Calculated properties

Crystal & Symmetry & System & Functional & Remark & Result & experiment \\
\hline
Sr$_2$AsH & #123 & (001) in-plane biaxial strain of -2% & DFT (PBE) & - & calculated energy band gap 0.00 eV & - \\
2H-silicon carbide & #186 & initial structure: wurtzite & DFT (r2SCAN) & - & relative energy E$_{rel}$ (reference: P63mc structure) 3.96 meV atom⁻¹ & - \\
Cd8S4Te3Se & P3m1 & - & DFT (PBE) & - & unit-cell edge length a 8.799 Å; unit-cell edge length c 7.202 Å; density 5.122 g/cm³; ⟨d$_{NN}$⟩ 2.632 Å & - \\
MnPS3 & - & sheet, +1.5% biaxial strain in its plane & DFT (PBE) & - & calculated energy band gap 0.24 eV & - \\
VTaCSi & #160 & (0001) in-plane biaxial strain of +1.2% & DFT (PBE) & - & unit-cell edge length a 3.077 Å; unit-cell edge length c 19.23 Å; density 8.594 g/cm³; ⟨d$_{NN}$⟩ 2.235 Å; shortest Ta–neighbor distance in the first coordination shell 2.176 Å; largest Ta–ligand distance in the first coordination shell 2.176 Å & - \\
La2O3 & P6/mmm & -1% biaxial strain in the (0001) plane & MACE-MPA-0 (machine-learned potential) & - & V/N 22.5 Å³ per atom & unstrained La2O3 (Ia-3): volume = 18.62 Å³/atom (diffraction) \\
SrPbF$_4$ & #123 & - & PW91 & - & V/N 17.2 Å³ per atom & - \\
VMoC2 & P4/mmm & on the lattice of VNbC2 & DFT (LDA) & - & N(E) within ~0.2 eV of E$_F$ 0.574 states/eV per atom; mean Fermi speed 5.342 10⁵ m/s & - \\
RbK2FeF5 & No. 127 & - & PBE+U & - & largest single-site spin moment (m$_{max}$) 3.760 Bohr magnetons & - \\
ZrTa$_8$AlC$_6$ & #187 & (0001) in-plane biaxial strain of -1.6% & SevenNet-l3i5 (machine-learned potential) & - & strain energy 7.426 meV atom⁻¹; mean in-plane stress (negative in compression) -5.679 GPa & - \\
β-dimolybdenum nitride & - & (001) in-plane biaxial strain of -2% & DFT (PBEsol) & - & V/N 11.6 Å³ per atom & unstrained Mo2N (I41/amd): volume = 11.76 Å³/atom (diffraction) \\
bcc scandium & - & - & DFT (PBEsol) & - & density 3.128 g/cm³; ⟨d$_{NN}$⟩ 3.141 Å; unit-cell edge length a 3.627 Å; smallest separation between any scandium atom and another atom 3.141 Å & a = 3.752 Å (β, bcc, 1623 K); Sc (hex, P63/mmc): density = 2.99 g/cm³ \\
GaInAlN$_3$ & #44 & - & DFT (PBEsol) & doubtful & electron band mass 0.30 mₑ & - \\
PbSi$_5$C$_6$ & #156 & - & PET-MAD-S 1.6 (machine-learned potential) & - & second-order elastic constant C$_{44}$ 110.1 GPa; Poisson's ratio (Voigt–Reuss–Hill average) 0.203; polycrystalline P-wave velocity 8.551 km s⁻¹; transverse acoustic velocity v$_T$ in polycrystalline form 5.220 km s⁻¹; Debye temperature from elastic constants 758.0 K & - \\
W$_2$MoReS$_8$ & #156 & (11-20) in-plane biaxial strain of -0.8% & PBE+D3(BJ) & - & V/N 17.0 Å³ per atom & - \\
Ba$_2$HfPbO$_6$ & #87 & - & DFT (PBEsol) & - & orientationally averaged electronic relative permittivity ε$_r$,∞ 5.272; orientationally averaged refractive index in the long-wavelength limit 2.296; extraordinary minus ordinary refractive index 0.023; lowest zone-centre optic mode frequency (negative when imaginary) 21.20 cm-1 & - \\
Rb$_2$TaNbO$_6$ & #123 & shear strain of +5.4% between the [110] and [001] directions & r²SCAN+rVV10 & - & calculated min. direct gap 2.178 eV & - \\
GaAlNP & #156 & under uniaxial strain of -1% in the [11-20] direction & DFT (PBEsol) & - & strain averaged over the two transverse directions 0.282 % & - \\
Si$_2$GeSn & #160 & under uniaxial strain of +1.6% in the [1-100] direction & hybrid DFT (HSE06) & - & calculated energy band gap 0.32 eV & - \\
ZrSn$_3$S$_6$Te$_2$ & #8 & - & PET-OMAD-S (machine-learned potential) & - & enthalpy of formation -0.58 eV atom⁻¹ & - \\
ZrPtS$_2$Se$_2$ & #164 & - & rev-vdW-DF2 & doubtful: the gap is so narrow that the bands may be crossed or inverted & calculated min. direct gap 0.939 eV & - \\
GeMoO5 & Pmn21 & - & DFT (PBEsol) & - & enthalpy of formation -1.69 eV atom⁻¹ & - \\
AlB$_5$N$_6$ & #38 & - & PBE+D3(BJ) & - & unit-cell edge length a 6.652 Å; cell length b 2.588 Å; unit-cell edge length c 13.75 Å; density 2.316 g/cm³; ⟨d$_{NN}$⟩ 1.474 Å & - \\
KBiNb$_2$O$_6$ & #25 & - & MACE-MPA-0 (machine-learned potential) & - & bulk modulus 114 GPa & - \\